Computed values

We ran GW (G0W0@HSE06) on ordered In₀.₄Ga₀.₂Al₀.₄N (space group I-4m2) and found that its theoretical band gap is 2.36 eV.
We ran DFT-PBEsol on monoclinic CoAs₂ (remark: without LO-TO splitting) and found that its top optical phonon is 332 cm⁻¹.
When SnPtPd₂ (space group P4/mmm) (-4.5% biaxial strain in the (001) plane, other dimensions held) is calculated with vdW-DF2, the mean Fermi velocity is 2.200 10⁵ m/s, the energy relative to the unstrained cell is 66.93 meV/atom and the mean in-plane stress, positive in tension is -14.59 GPa.
We ran HISS on Ga2Al4N3As3 (space group Cm) (-0.8% uniaxial strain along [100]) (remark: doubtful) and found that its theoretical band gap is 0.56 eV.
When SiBiTe₃ (space group R-3) is calculated with HSE06+D3(BJ), the theoretical band gap is 1.05 eV. In experiments on SiBiTe3 (R-3), the band gap is 0.25 eV (infrared absorption edge).
When ordered Hf₀.₂₅Zr₀.₇₅ (space group Pmm2) is calculated with WC (remark: doubtful), the mean Fermi velocity is 2.826 10⁵ m/s.
When CrW₄ (space group I4/m) is calculated with SevenNet-l3i5 (machine-learned potential), the shear modulus (Hill average) is 63.22 GPa, the Young's modulus (Hill average) is 175.9 GPa, the elastic constant C11 is 358.6 GPa, the elastic constant C12 is 220.6 GPa, the elastic constant C13 is 235.7 GPa and the elastic constant C33 is 327.7 GPa.
We ran DFT-PBEsol on MgLiP (space group R-3m) and found that its energy of formation is -0.75 eV per atom.
When SnHfSe₄ (space group Cm) is calculated with r2SCAN+D3(BJ), the theoretical band gap is 0.80 eV.
When Al₂B₄AsP₅ (space group Cm) is calculated with r2SCAN+rVV10, the energy of formation is -0.26 eV per atom.
We ran PET-MAD-S 1.6 (machine-learned potential) on VW₃CN (space group Imm2) (-3% biaxial strain in the (010) plane) (remark: without LO-TO splitting) and found that its top optical phonon is 818 cm⁻¹.
When HP-clinoenstatite MgSiO₃ (-0.75% biaxial strain in the (001) plane) is calculated with DFT-r2SCAN (remark: without LO-TO splitting), the top optical phonon is 1080 cm⁻¹. As measured, unstrained MgSiO3 (R-3) has a highest zone-centre phonon of 802 cm⁻¹ (powder, 293 K, Raman spectroscopy).
When In₂AgAsSe₂ (space group I-4m2) is calculated with r2SCAN+SOC, the energy of formation is -0.48 eV per atom.
We ran r2SCAN+SOC on VW₂Ta₃ (space group P4/mmm) and found that its density of states within about 0.2 eV of the Fermi level is 1.016 states/eV per atom.
We ran DFT-r2SCAN on hcp Ag and found that its volume is 17.3 Å³ per atom. Experimentally, Ag (P63/mmc) has a volume of 17.81 Å³/atom (diffraction).
When AgCsTe (space group P4/nmm) is calculated with TPSSh, the volume is 36.3 Å³ per atom.
When cubic CaSiO3 perovskite (space group Pm-3m) is calculated with DFT-HSE06, the volume is 9.1 Å³ per atom. In experiments on CaSiO3 (P-1), the volume is 13.23 Å³/atom (diffraction).
We ran DFT-r2SCAN on CaLi₄Sb₂ (space group R-3m) and found that its mean electron mass is 0.38 electron masses.
When ordered Cd₀.₂Mg₀.₈S₀.₄Se₀.₆ (space group R3m) is calculated with r2SCAN50, the theoretical smallest direct gap is 5.706 eV.
We ran DFT-r2SCAN on L10 NiPt (space group P4/mmm) and found that its lattice constant a is 2.706 Å, its lattice constant c is 3.582 Å, its density is 16.06 g/cm³ and its mean distance to the nearest neighbour is 2.621 Å.
When AlLuY₂S₆ (space group R3) is calculated with DFT-HSE06, the energy of formation is -1.95 eV per atom.
We ran DFT-r2SCAN on CuPdSb₂ (space group P-3m1) (on the lattice of PdAuSb2) and found that its resistivity at 300 K is 21.3 μΩ cm.
We ran SevenNet-l3i5 (machine-learned potential) on SnPdBaSi₂ (space group I4mm) and found that its elastic constant C44 is 19.49 GPa, its Poisson's ratio (Hill average) is 0.361, its longitudinal speed of sound in a polycrystal is 3.806 km/s, its transverse speed of sound in a polycrystal is 1.778 km/s and its elastic Debye temperature is 209.9 K.
We ran DFT-PBEsol on RuTaAs (space group F-43m) (+3% biaxial strain in the (111) plane) and found that its energy relative to the unstrained cell is 29.39 meV/atom and its mean in-plane stress, positive in tension is 8.950 GPa.